Simulation summary

| crystal | symmetry | system | functional | remark | result | experimental value |
|---|---|---|---|---|---|---|
| ordered CdS0.25Se0.75 | Cm | neutral Cd vacancy (site 1 of 4), 32-atom simulation cell, with respect to the elemental phases | MACE-MPA-0 (machine-learned potential) | - | defect formation energy 2.31 eV | - |
| ordered Mg0.25Zn0.75S0.75Se0.125Te0.125 | Cm | - | PBE | - | volume 22.9 Å³/atom | - |
| yttrium scandate | P3m1 | (11-20) slab, 5.3 Å thick | PBE | - | ionization energy 4.32 eV | - |
| hexagonal zinc telluride | P63mc | (10-10) slab, 14.8 Å thick | PBE | - | electron affinity 3.26 eV | ZnTe (F-43m): electron affinity 3.5 eV (300 K) |
| WTiIr2O8 | Immm | neutral O vacancy (next to 1 Ir, 1 Ti and 1 W), 24-atom simulation cell, with respect to the elemental phases | PBEsol | - | defect formation energy 3.83 eV | - |
| ordered PbSe0.5Te0.5 | P4mm | (1 1 0) slab, 9.5 Å thick | HSE06@PBE | - | computed smallest direct gap 1.036 eV | bulk PbSe0.5Te0.5 (alloy, Fm-3m): band gap 0.3 eV (300 K, optical gap) |
| ordered In0.5Al0.375Ga0.125P0.75As0.25 | Pm | - | PBE | - | mean electron mass 0.07 m_e | - |
| TiSnSe4 | Pmn21 | sheet, 4 layers | rev-vdW-DF2 | - | density of states within about 0.2 eV of the Fermi level 0.327 states/eV per atom | - |
| ordered SrZr0.5Ti0.5O3 | I4/m | (1 0 0) slab, 11.4 Å thick | PBE | - | computed smallest direct gap 2.943 eV | - |
| beta-lithium phosphate | - | Si substituting for P, 1 out of 4 | revPBE | - | computed widest gap near the Fermi level 5.935 eV; computed gap between filled and empty levels 0.029 eV | undoped Li3PO4 (Pnma): optical gap 8.37 eV (single crystal, 78 K, optical absorption edge at K = 100 cm-1) |
| CuCdAsBr | - | two-dimensional (2D) nanosheet | PBEsol | doubtful | work function 5.11 eV | - |
| zinc-blende GaAs | F-43m | (110) surface, 10.1 Å film | PBE+D3(BJ) | - | ionization energy 4.87 eV | ionisation energy 5.56 eV ((110) face) |
| YGe3 | C2/c | Lu substituting for Y, 1 out of 8 | PBEsol | - | substitution energy 0.29 eV | - |
| Pt3ZnNi2 | C2/m | - | PBE | - | net moment 0.29 μB/atom | - |
| Ta4MoS10 | Cm | - | PBE+D3(BJ) | - | lattice constant a 27.33 Å; lattice constant b 3.270 Å; lattice constant c 6.236 Å; density 6.864 g/cm³; mean distance to the nearest neighbour 2.444 Å; β of the conventional cell 98.11 ° | - |
| Co | - | (001) film, about 12 Å thick | RPBE | - | net moment 1.70 μB/atom | - |
| MoP2 | Cmc21 | (010) surface, 5.6 Å film | PBE | doubtful: it includes the strain energy of another functional's geometry | surface energy 1.29 J/m2 | - |
| Pb3CdTe4 | R-3m | - | PBEsol | - | lattice constant a 4.480 Å; lattice constant c 43.73 Å | - |
| ordered Sc0.75Al0.25N | C2/m | - | PBEsol | - | volume 10.5 Å³/atom | - |
| PdAu3 | - | film, in (111) orientation,, ~9 Å thick | PBEsol | - | lattice constant a 5.696 Å; mean distance to the nearest neighbour 2.820 Å; height between the outermost atoms 6.988 Å | - |
| Na4SiGeO6 | Cm | - | PBE0 | - | computed band gap 5.70 eV | - |
| Ge7Si5 | P3m1 | As substituting for Si (site 2 of 5), 1 out of 15 | PET-OMat-S (machine-learned potential) | - | substitution energy 0.24 eV | - |
| ordered In0.5Al0.5P0.5Sb0.5 | Pmm2 | neutral Sb vacancy, 32-atom simulation cell, with respect to the elemental phases | WC | doubtful: it includes the strain energy of another functional's geometry | defect formation energy 2.28 eV | - |
| ferroelectric lithium tantalate | R3c | - | LDA | - | bulk modulus 141 GPa | bulk modulus 126.36 GPa (trigonal, 298 K, adiabatic, Hill average of single-crystal elastic constants) |